{"formula": "ScInAl2N4 (scandium indium aluminum nitride)", "sg": "#111", "case": "using the ScGaAl2N4 cell parameters", "xc": "PBEsol", "calculated E_g (direct) [eV]": 3.062}
{"formula": "ordered InP0.75As0.25", "sg": "#166", "case": "(10-10) in-plane biaxial strain of -2.4%", "xc": "PBE", "calculated electronic band gap [eV]": 0.00}
{"formula": "Zn5S3Se2", "sg": "R3m", "case": "+1.5% shear strain between [0001] and [1-100]", "xc": "PBEsol", "mean nearest-neighbour distance [Å]": 2.343, "shortest bond length from Se to its first coordination sphere [Å]": 2.402, "d_max from Se to its first coordination shell [Å]": 2.441}
{"formula": "bcc elemental iron", "sg": "#229", "experiment": "volume = 11.76 Å³/atom (298 K, diffraction)", "xc": "EAM (force field)", "V/N [Å^3/atom]": 11.8}
{"formula": "ordered ZnSe0.5S0.5", "sg": "#115", "case": "(001) in-plane biaxial strain of +2%", "xc": "PBE", "remark": "without LO-TO splitting", "top zone-centre optical mode [cm-1]": 292}
{"formula": "HgZn2Sn intermetallic", "sg": "#216", "case": "using the HgZn2Pb cell parameters", "xc": "PBEsol", "mean nearest-neighbour distance [Å]": 3.025, "Sn-site bond length averaged over the 8 nearest neighbours [Å]": 3.025}
{"formula": "ordered Ge0.5Si0.5C", "sg": "#156", "xc": "rSCAN", "ΔH_f [eV/atom]": 0.02}
{"formula": "InScNAs", "sg": "#156", "xc": "WC", "remark": "doubtful: the gap is so narrow that the bands may be crossed or inverted", "calculated E_g (direct) [eV]": 0.100}
{"formula": "KLiBi2O6", "sg": "R3", "xc": "HSE06@PBE", "calculated E_g (direct) [eV]": 0.968}
{"formula": "AuZn3 intermetallic", "sg": "#221", "xc": "PBE", "density of electronic states g(E) within roughly 0.2 eV on either side of the Fermi level [states/eV per atom]": 0.259, "⟨v_F⟩ [10⁵ m/s]": 13.15, "Voigt–Reuss–Hill shear modulus [GPa]": 13.17, "E_Hill [GPa]": 37.76, "elastic tensor component C11 [GPa]": 119.6, "elastic tensor component C12 [GPa]": 82.58}
{"formula": "HfPt2SSe5", "case": "two-dimensional crystal, uniaxial strain ε_xx = +1%, x ∥ shortest lattice vector", "xc": "HSE06@PBE", "remark": "doubtful", "E_vac − E_VBM [eV]": 5.99}
{"formula": "ordered Ge0.5Si0.5O2", "sg": "#109", "xc": "PBE", "electron band mass [m0]": 0.35}
{"formula": "PbZrO2Se", "sg": "P4/mmm", "case": "at 5 GPa", "xc": "GLLB-SC", "calculated electronic band gap [eV]": 1.75}
{"formula": "MnPt3O8 (manganese platinum oxide)", "sg": "#12", "case": "(001) in-plane biaxial strain of -1.5%", "xc": "MACE-MPA-0 (machine-learned potential)", "E_strain [meV/atom]": 3.417, "mean in-plane stress (negative in compression) [GPa]": -3.338}
{"formula": "InAlO3 (indium aluminum oxide)", "sg": "#155", "case": "(11-20) in-plane biaxial strain of -2.25%", "xc": "HSE06@PBE", "calculated electronic band gap [eV]": 4.00}
{"formula": "InP (indium monophosphide)", "case": "(001) in-plane biaxial strain of -1%", "experiment": "unstrained InP (F-43m): density = 4.787 g/cm³ (300 K)", "xc": "PBE", "ρ [g/cm^3]": 4.622, "mean nearest-neighbour distance [Å]": 2.572, "shortest bond length from In to its first coordination sphere [Å]": 2.572, "d_max from In to its first coordination shell [Å]": 2.572, "out-of-plane strain normal to (001) [%]": 1.044}
{"formula": "Na2HfWO6", "sg": "C2", "xc": "PBE", "ρ [g/cm^3]": 5.936, "mean nearest-neighbour distance [Å]": 2.038, "a-axis length [Å]": 5.248, "b-axis lattice constant [Å]": 9.770, "lattice parameter c [Å]": 5.630, "β angle of the conventional unit cell [°]": 102.2}
{"formula": "TiSiN", "sg": "#119", "xc": "PBEsol", "remark": "doubtful: it includes the strain energy of another functional's geometry", "ΔH_f [eV/atom]": -0.71}
{"formula": "ordered Ta0.4Nb0.6N", "sg": "#8", "case": "+2% (001) biaxial strain, out-of-plane dimension fixed", "xc": "PBE", "mean nearest-neighbour distance [Å]": 2.241, "shortest bond length from Nb to its first coordination sphere [Å]": 2.237, "d_max from Nb to its first coordination shell [Å]": 2.291}
{"formula": "HfWMo2N4", "sg": "P3m1", "case": "at 5 GPa", "xc": "r2SCAN", "V/N [Å^3/atom]": 10.3}
{"formula": "Pd3NiSb12 (palladium nickel antimonide)", "sg": "#148", "xc": "PBE", "largest local magnetic moment (spin contribution) [μB]": 0.000}
{"formula": "Li3Ag3Sn2", "sg": "Pmm2", "case": "-2% biaxial strain in the (001) plane", "xc": "r2SCAN", "density of electronic states g(E) within roughly 0.2 eV on either side of the Fermi level [states/eV per atom]": 0.257, "E_strain [meV/atom]": 4.451, "mean in-plane stress (negative in compression) [GPa]": -2.034}
{"formula": "ordered W0.5Mo0.5O3", "sg": "#99", "case": "pressurized to 3 GPa", "xc": "LDA", "remark": "without LO-TO splitting", "top zone-centre optical mode [cm-1]": 1062}
{"formula": "ordered PtGe0.25Si0.75", "sg": "#6", "xc": "LAK", "remark": "doubtful: it includes the strain energy of another functional's geometry", "ΔH_f [eV/atom]": -0.55}
{"formula": "InGaO3 (indium gallium oxide)", "sg": "#148", "experiment": "InGaO3 (P63/mmc): volume = 11.42 Å³/atom (diffraction)", "xc": "PBE", "V/N [Å^3/atom]": 11.6}
{"formula": "CaMn2Te3 (calcium manganese telluride)", "sg": "#164", "xc": "PBE+D2", "remark": "not the ground state", "density of electronic states g(E) within roughly 0.2 eV on either side of the Fermi level [states/eV per atom]": 0.348, "spin polarization P close to the Fermi level [%]": 17.08, "largest local magnetic moment (spin contribution) [μB]": 4.278}
{"formula": "RbGa3 intermetallic", "sg": "#119", "case": "(100) in-plane biaxial strain of -1.2%", "experiment": "unstrained RbGa3 (RbGa3 type, I-4m2): a = 6.315, c = 15 Å", "xc": "PBE", "a-axis length [Å]": 6.425, "lattice parameter c [Å]": 15.06, "ρ [g/cm^3]": 4.723, "mean nearest-neighbour distance [Å]": 2.833, "shortest bond length from Ga to its first coordination sphere [Å]": 2.496, "d_max from Ga to its first coordination shell [Å]": 2.858}
{"formula": "ilmenite-type MnNiO3", "sg": "#148", "case": "(0001) in-plane biaxial strain of -0.8%", "experiment": "unstrained MnNiO3 (R-3): ordered moment = 2.2 μB (for Mn, neutron diffraction)", "xc": "PBEsol+U", "largest local magnetic moment (spin contribution) [μB]": 2.895}
{"formula": "PtPdSe2S2", "case": "sheet, +1.5% uniaxial strain along a shortest lattice vector", "xc": "PW91", "remark": "doubtful", "E_vac − E_VBM [eV]": 5.79}
{"formula": "beta-sodium tetrathiophosphate", "case": "under uniaxial strain of +3% in the [111] direction", "xc": "PET-MAD-S 1.6+D3(BJ) (machine-learned potential)", "E_strain [meV/atom]": 0.420, "σ_uniaxial (tensile > 0) [GPa]": 0.191}
{"formula": "CoNiAl2", "sg": "P4/mmm", "xc": "SCAN", "density of electronic states g(E) within roughly 0.2 eV on either side of the Fermi level [states/eV per atom]": 0.352, "⟨v_F⟩ [10⁵ m/s]": 6.528, "spin polarization P close to the Fermi level [%]": 16.00, "largest local magnetic moment (spin contribution) [μB]": 0.811}
{"formula": "S (elemental sulfur)", "sg": "#152", "experiment": "S (Fddd): volume = 25.76 Å³/atom (298 K, diffraction)", "xc": "PBEsol", "V/N [Å^3/atom]": 24.9}